- AuInGeSe4 in I-4: DFT-HSE06 formation energy per atom -0.38 eV/atom
- ZrAg2Cs2Se4 in C222: SevenNet-0+D3(BJ) (machine-learned potential) Voigt–Reuss–Hill shear modulus 10.60 GPa, E_VRH 27.55 GPa, ν (Hill average) 0.300, isotropic aggregate V_P 2.654 km s⁻¹, isotropic aggregate V_S 1.419 km s⁻¹, Θ_D (elastic) 150.0 K
- Fe2VTiTa4 in P4/mmm: MACE-MPA-0 (machine-learned potential) minimum optical phonon frequency ω_min at the Γ point (imaginary modes negative) 55.94 cm⁻¹
- purple plague (gold dialuminide) in Fm-3m: DFT-PBEsol B_0 116 GPa
- YTaO4 (yttrium orthotantalate) in P2_1: DFT (LDA) (remark: doubtful: it includes the strain energy of another functional's geometry) formation energy per atom -3.60 eV/atom [measured: YTaO4 (M' monoclinic, P2/c): formation enthalpy -2067 kJ/mol, or -3.571 eV/atom (powder, 298 K, oxide melt solution calorimetry with literature oxide enthalpies)]
- Y2InGaAl3As7 in Cm: DFT-PBEsol m_h* (harmonic average over directions) 0.826 mₑ
- W2Mo2S5Te3 in P3m1, -2.4% uniaxial strain along [11-20]: PBE0-1/3 calculated E_gap 1.74 eV
- Pt6CrTa in P-6m2: DFT-HSE06 near-Fermi-level density of states (DOS, window half-width ≈ 0.2 eV) 0.474 states/eV per atom, degree of spin polarisation around E_F 27.84 %, maximum site-projected spin moment 3.486 μB